Calculated properties

| Crystal | Space group | System | Method | Remark | Result | observed |
|---|---|---|---|---|---|---|
| TiIrAl | P3m1 | - | DFT-PBE | - | ρ_calc 9.603 g cm⁻³; average nearest-neighbor distance 2.674 Å; lattice constant a 2.859 Å; lattice constant c 6.523 Å; Ir-site bond length averaged over the 12 nearest neighbours 2.769 Å | - |
| Sb2SSeI2 | Pmn21 | +1.2% uniaxial strain along [010] | PBE+D3(BJ) | - | cell volume per atom 30.0 Å3/atom | - |
| Ti₂Te₃S | - | freestanding sheet, +1.5% biaxial strain in its plane | DFT-PBEsol | - | vacuum work function 5.11 eV | - |
| FeCo₃Ni | Cm | -1.5% biaxial strain in the (001) plane | DFT-PBEsol | - | calculated bandgap energy 0.00 eV | - |
| Hf₂WTiO₈ | C2/m | +1.6% biaxial strain in the (010) plane | DFT (LDA) | doubtful | electronic DOS in a window of about ±0.4 eV centered on the Fermi energy 0.518 states/eV per atom | - |
| boron monophosphide (BP) | P6₃/mmc | - | rev-vdW-DF2 | doubtful | stiffness matrix element C44 8.74 GPa; VRH Poisson's ratio 0.220 | BP (F-43m): Poisson's ratio 0.15 (polycrystal, derived from nanoindentation modulus and X-ray bulk modulus) |
| WSTe | R3m | +0.5% biaxial strain in the (0001) plane | optB88-vdW | - | cell volume per atom 22.4 Å3/atom | - |
| LaMg₂Ge₂ | P3̄m1 | - | PET-OMat-S (machine-learned potential) | - | bulk modulus K 51 GPa | - |
| W3Ti4MoSi8 | Pm | - | SevenNet-l3i5 (machine-learned potential) | without LO-TO splitting | highest-frequency Γ mode without LO–TO splitting 462 1/cm | - |
| AlIn₃O₆ | R3 | +1.6% biaxial strain in the (0001) plane | DFT-PBE | - | (0001) out-of-plane strain -1.329 % | - |
| titanium oxydifluoride (TiOF₂) | P4/mmm | at 1.5 GPa | DFT (LDA) | - | calculated bandgap energy 2.07 eV | TiOF2 (cubic, Pm-3m) at ambient pressure: band gap 2.97 eV (powder, UV-Vis diffuse reflectance) |
| BaSrZr2O6 | P4/mmm | +4.5% shear strain between [100] and [001] | DFT-PBEsol | - | elastic strain energy 7.032 meV atom⁻¹; shear stress σs 3.495 GPa | - |
| ZnAl₆SiN₈ | Pm | -0.75% biaxial strain in the (010) plane | DFT-PBE | - | εs 9.1 | - |
| In₂PAs | Pmm2 | - | r2SCAN+D3(BJ) | - | calculated bandgap energy 0.32 eV | - |
| Si₂P₂O | Cmc2₁ | - | DFT-PBE | - | εs 9.8 | - |
| Nb₂MnFe | P4/mmm | - | DFT-PBEsol | - | magnetic moment 0.18 μ_B/atom | - |
| ZrMoSeSTe2 | P3m1 | - | PET-OMat-S (machine-learned potential) | doubtful: it includes the strain energy of another functional's geometry | ΔHf -0.68 eV atom⁻¹ | - |
| parascandolaite (potassium magnesium trifluoride) | - | - | GW (G0W0@PBE) | - | calculated bandgap energy 11.09 eV | - |
| PdNi₃Ag₂Sn₂ | Pm | -0.75% biaxial strain in the (010) plane | revTPSS | - | electronic DOS in a window of about ±0.2 eV centered on the Fermi energy 0.591 states/eV per atom | - |
| TiTaCoAl₅ | P4/mmm | - | DFT-r2SCAN | - | electronic DOS in a window of about ±0.2 eV centered on the Fermi energy 0.486 states/eV per atom | - |
| CdSn₂O₃ | C2/m | +1.2% uniaxial strain along [010] | r2SCAN+D3(BJ)-ATM | - | cell volume per atom 17.6 Å3/atom | - |
| PtS2 | Fd-3m | on the lattice of SnS2 | DFT-PBE | without LO-TO splitting | highest-frequency Γ mode without LO–TO splitting 329 1/cm | PtS2 (P-3m1): highest zone-centre phonon 343 cm⁻¹ (film, Raman) |
| TaNbN₂ | P6̄m2 | - | MACE-MPA-0 (machine-learned potential) | - | ΔHf -1.09 eV atom⁻¹ | - |
| sulphur (S) | Pm3̄m | - | AM05 | - | electronic DOS in a window of about ±0.2 eV centered on the Fermi energy 0.440 states/eV per atom | - |